Computed values

Compound  Symmetry  System  measured  Theory  Remark  Result
C6H2F4O2  P2_1/c  (010) in-plane biaxial strain of +3%  -  HSE06+D3(BJ)  -  calculated smallest direct gap 4.320 eV; energy relative to the unstrained cell 1.786 meV/atom; mean in-plane stress, positive in tension 0.837 GPa
NaScAg2Cl6  R3  -  -  r2SCAN  -  calculated smallest direct gap 3.116 eV
CsNaBr2  P4/nmm  (001) in-plane biaxial strain of -0.75%  -  HSE06  -  calculated smallest direct gap 5.218 eV; hole mass (harmonic mean over directions) 1.227 m_e; energy relative to the unstrained cell 0.550 meV/atom; mean in-plane stress, positive in tension -0.239 GPa
MgCd3Te4  P-4m2  at the lattice parameters of MgZn3Te4  -  vdW-DF-cx  -  calculated smallest direct gap 1.668 eV
CO2  C2/c  at a pressure of 6 GPa  -  HSE06+D3(BJ)  -  calculated smallest direct gap 8.880 eV; hole mass (harmonic mean over directions) 2.350 m_e
Pb4GeS2Se3  R-3m  -  -  HSE12s+SOC  doubtful: the gap is so narrow that the bands may be crossed or inverted  calculated smallest direct gap 0.150 eV
Ruddlesden–Popper Sr3Ti2O7  I4/mmm  -4.5% biaxial strain in the (110) plane, other dimensions held  -  vdW-DF-cx  -  calculated smallest direct gap 2.171 eV
NaAlSe2  P-3m1  -  -  DD-r2SCANH  -  calculated smallest direct gap 3.744 eV
Pb6CdTe7  I4/mmm  -  -  GW (G0W0@r2SCAN)  -  calculated smallest direct gap 1.268 eV
Cd3PbSeTe3  P3m1  -  -  HSE06  -  calculated smallest direct gap 1.256 eV; hole mass (harmonic mean over directions) 0.387 m_e
C8O4S2  Pca2_1  -  -  HSE06+D3(BJ)  -  calculated smallest direct gap 2.275 eV; hole mass (harmonic mean over directions) 2.247 m_e
K2Li4Ac2BiSb3  Cm  at the lattice parameters of Rb2Li4Ac2BiSb3  -  SOGGA  -  calculated smallest direct gap 0.599 eV
YInS3  Cmc2_1  -  -  HSE06+D3(BJ)  -  calculated smallest direct gap 2.880 eV; median energy of the optical transitions 6.824 eV
CsMg2Cd2As3  Pmmm  -  -  SCAN0  -  calculated smallest direct gap 2.066 eV
H3GaNF3  Aem2  -  -  r2SCAN  -  calculated smallest direct gap 6.394 eV
CdZnTe2  P-4m2  +2% uniaxial strain along [110]  -  HSEsol  -  calculated smallest direct gap 1.528 eV; median energy of the optical transitions 4.900 eV
MoO3  Cmcm  +1.6% biaxial strain in the (100) plane  MoO3 (orthorhombic alpha-MoO3, Pnma): smallest direct gap 3.2 eV (nanostructure, diffuse reflectance spectroscopy)  HSE06  -  calculated smallest direct gap 1.919 eV
BaSrHf2O6  R3m  -  -  LDA (VWN)  -  calculated smallest direct gap 3.591 eV
La3TaS7  Cmcm  +1% biaxial strain in the (001) plane  -  HSE06  -  calculated smallest direct gap 2.000 eV; energy relative to the unstrained cell 1.869 meV/atom; mean in-plane stress, positive in tension 1.312 GPa
BaSn2O3  C2/c  at 0.5 GPa  -  PBEsol  -  calculated smallest direct gap 1.486 eV
ZrSn2PtSe8  P2/m  -  -  HSE06+D3  -  calculated smallest direct gap 0.966 eV
In4Te2SeS  R3m  (0001) in-plane biaxial strain of +2.25%  -  HSE06+D3  -  calculated smallest direct gap 0.647 eV; energy relative to the unstrained cell 7.163 meV/atom; mean in-plane stress, positive in tension 1.503 GPa
Bi2Te3  Fdd2  (100) in-plane biaxial strain of +1%  unstrained Bi2Te3 (R-3m): smallest direct gap 0.18 eV  HSE06  -  calculated smallest direct gap 0.842 eV
C6H14O5  C2  -  -  HSE06+D3(BJ)  -  calculated smallest direct gap 7.651 eV; hole mass (harmonic mean over directions) 2.365 m_e
B5PAs3Sb  R3m  -  -  HSE06  -  calculated smallest direct gap 2.384 eV
GaInAl2N4  C2/m  -1.5% uniaxial strain along [001]  -  PBEsol  -  calculated smallest direct gap 2.039 eV
YRhH6  R-3m  -3% [0001] uniaxial strain  -  PBE0  -  calculated smallest direct gap 3.752 eV
C16H10ZnN4O2  P-1  at a pressure of 3 GPa  -  vdW-DF3-opt2  -  calculated smallest direct gap 2.295 eV
C13H10N4Te5  C2  -  -  r2SCAN+D3(BJ)-ATM  -  calculated smallest direct gap 1.504 eV
Cs2SnF2Br2Cl2  Fmmm  -  -  TM  -  calculated smallest direct gap 3.146 eV
C12H10Cl2ZnN2O4  P-1  -  -  HSE06+D3  -  calculated smallest direct gap 4.000 eV
C2H5N3O3  Cc  -  -  HISS  -  calculated smallest direct gap 5.515 eV